First-principles data

PET-MAD-S 1.6+D3(BJ) (machine-learned potential) predicts that In3GaTeSe3 (P3m1) (+2% uniaxial strain along [0001]) has an E_strain of 1.262 meV/atom and an applied uniaxial stress (σ > 0 for tension) of 0.645 GPa.
DFT (PBE) predicts that Cu2NiSn (F-43m, No. 216) has a lowest zone-centre optic mode frequency (negative when imaginary) of 134.8 cm^-1.
r2SCAN meta-GGA gives cubic GeSe an atomic volume of 22 Å^3/atom. In the lab, GeSe (Pnma) shows a volume of 22.57 Å³/atom (diffraction).
revPBE predicts that W6PtAl (Pm-3, No. 200) (remark: doubtful: it includes the strain energy of another functional's geometry) has a formation energy of 0.0 eV/atom.
DFT-LDA gives Sr2ZrTiO6 (P4/mmm) a harmonic average of the effective mass of holes over crystal directions of 1.348 m₀.
r2SCAN meta-GGA predicts that V3InO6 (R3, No. 146) (FM) has a maximum local spin moment of 1.308 Bohr magnetons.
DFT (PBE) gives a 2D form of NbSnSe4 (lattice fixed to that of NbSnS4) a near-Fermi-level density of states (DOS, window half-width ≈ 0.2 eV) of 0.431 states/eV per atom.
DFT (PBE) predicts that linnaeite (Co3S4) (biaxially strained by +0.75% in the (110) plane) has an atomic volume of 14 Å^3/atom. Experiment gives unstrained Co3S4 (Fd-3m) a volume of 14.84 Å³/atom (diffraction).
DFT (PBE) gives Cu2TlTe2 (I4/mmm, No. 139) (biaxially strained by +1% in the (001) plane) a lattice strain perpendicular to the (001) planes of -0.922 %.
SevenNet-l3i5 (machine-learned potential) gives CuGaS2 (R-3m) an atomic volume of 16 Å^3/atom. When CuGaS2 (I-42d) is measured, the volume is 18.72 Å³/atom (diffraction).
DFT (PBE) predicts that a 2D form of Cu2Sb2Se5 (in-plane ε_xx = ε_yy = -2%) has a near-Fermi-level density of states (DOS, window half-width ≈ 0.2 eV) of 0.592 states/eV per atom, an E_strain of 5.926 meV/atom and an average in-plane stress σ_2D (+ tensile, − compressive) of -3.181 N/m.
PET-OMAD-S+D3(BJ) (machine-learned potential) gives NbOCl3 (P42/mnm, No. 136) (biaxially strained by -3.6% in the (001) plane) an E_strain of 6.912 meV/atom and an avg. in-plane stress (+ = tension) of -1.696 GPa.
revPBE+D3(BJ) predicts that GaPSe4 (I-4, No. 82) (remark: doubtful: it relaxed to a cell whose proportions differ from the given one's by over 8%) has a harmonic average of the effective mass of holes over crystal directions of 0.537 m₀.
rev-vdW-DF2 gives PbBr2 (Cmce, No. 64) (biaxially strained by +1% in the (001) plane) an a-axis lattice constant of 4.505 Å, a cell parameter along the b axis of 7.597 Å, a lattice constant c of 12.79 Å, a mass per unit volume of 5.567 g/cc, an average nearest-neighbor distance of 3.056 Å and a min. Br–1NN distance of 3.056 Å. Measurements on unstrained PbBr2 (orthorhombic, Pnma) find a density of 6.69 g/cm³ (298 K).
PET-OMat-S (machine-learned potential) predicts that Ga3PAsSb (P3m1, No. 156) has a Voigt–Reuss–Hill shear modulus of 35.12 GPa, a VRH Young's modulus of 87.30 GPa, a C11 of 106.5 GPa, a C12 of 33.32 GPa, a C13 of 27.19 GPa and a C33 of 120.8 GPa.
DFT (PBEsol) gives GeSb2Te4 (I-4m2) (at 1.5 GPa) an a-axis lattice constant of 5.964 Å, a lattice constant c of 11.73 Å, a mass per unit volume of 6.578 g/cc, an average nearest-neighbor distance of 2.936 Å, a min. Sb–1NN distance of 2.982 Å and a largest Sb–ligand distance in the first coordination shell of 3.040 Å. When GeSb2Te4 (stable, layered, R-3m) at ambient pressure is measured, the density is 6.467 g/cm³ (calculated from lattice parameters).
DFT (PBEsol) gives Zr3CN2 (P-3m1, No. 164) (biaxially strained by -2% in the (0001) plane) a near-Fermi-level density of states (DOS, window half-width ≈ 0.2 eV) of 0.286 states/eV per atom, an E_strain of 15.88 meV/atom and an avg. in-plane stress (+ = tension) of -10.45 GPa.
optB88-vdW predicts that BaSrTi2O6 (P4mm) (+1.5% biaxial strain in the (001) plane) (remark: doubtful: the cell isn't fully relaxed) has a harmonic average of the effective mass of holes over crystal directions of 1.192 m₀, an E_strain of 5.174 meV/atom and an avg. in-plane stress (+ = tension) of 4.328 GPa.
DFT (PBE) predicts that Ca2SrZr3O9 (P4/mmm) has a lowest zone-centre optic mode frequency (negative when imaginary) of -160.6 cm^-1.
DFT (PBE) gives NaFeMnO4 (Imma, No. 74) (uniaxial strain ∥ [001]: -0.75%) a near-Fermi-level density of states (DOS, window half-width ≈ 0.4 eV) of 0.359 states/eV per atom, an electron spin polarization in an energy window around E_F of -8.84 %, a maximum local spin moment of 3.834 Bohr magnetons, an E_strain of 0.118 meV/atom and an applied uniaxial stress (σ > 0 for tension) of -0.537 GPa.
DFT (PBEsol) gives Sr2TiIrS6 (I4/m) a near-Fermi-level density of states (DOS, window half-width ≈ 0.2 eV) of 0.436 states/eV per atom.
HSE06 hybrid DFT predicts that GeSi5 (I-4m2) (at 1 GPa) has a calculated bandgap of 1.1 eV.
HSE06@PBE gives CdS (P63mc, No. 186) a calculated bandgap of 2.1 eV. In the lab, CdS (cubic, F-43m) shows a band gap of 2.41 eV.
revTPSS gives ScInGa2O6 (R3, No. 146) (R3 site ordering, fraction of unlike pairs = 50%) (remark: doubtful: it includes the strain energy of another functional's geometry) an energy measured from that of the R3 ordering with an unlike-pair fraction of 54% of -2.064 meV/atom.
PET-OMat-S (machine-learned potential) predicts that RuFe3Sn4 (R3, No. 146) has a lowest zone-centre optic mode frequency (negative when imaginary) of 68.11 cm^-1.
DFT-LDA gives InAg3Se2 (Pmmm, No. 47) (remark: doubtful: the k-mesh, or the interpolation on it, may be too coarse) a near-Fermi-level density of states (DOS, window half-width ≈ 0.2 eV) of 0.406 states/eV per atom.
DFT (PBE) predicts that EuCd2Sb2 (P-3m1, No. 164) (6 GPa) has an atomic volume of 27 Å^3/atom.
DFT (PBE) gives Ba2CaSn3O9 (P4/mmm, No. 123) an atomic volume of 14 Å^3/atom.
PET-OMAD-S (machine-learned potential) gives AuSn8Sb (C222) an atomic volume of 27 Å^3/atom.
DFT (PBEsol) predicts that a 2D form of ordered Sn0.5Ge0.5Se1.25S0.75 (in-plane ε_xx = ε_yy = -2.4%) (remark: doubtful: the gap is so narrow that the bands may be inverted) has a harmonic average of the effective mass of holes over crystal directions of 0.333 m₀.
DFT-LDA gives Zr2CN (R-3m) (-2.25% uniaxial strain along [11-20], other dimensions held) a near-Fermi-level density of states (DOS, window half-width ≈ 0.2 eV) of 0.248 states/eV per atom and a ⟨v_F⟩ of 8.311 10⁵ m/s.
DFT-LDA predicts that ordered W0.5Mo0.5Se2 (P-6m2, No. 187) (biaxially strained by -2.4% in the (0001) plane) has an E_strain of 18.37 meV/atom and an avg. in-plane stress (+ = tension) of -6.343 GPa.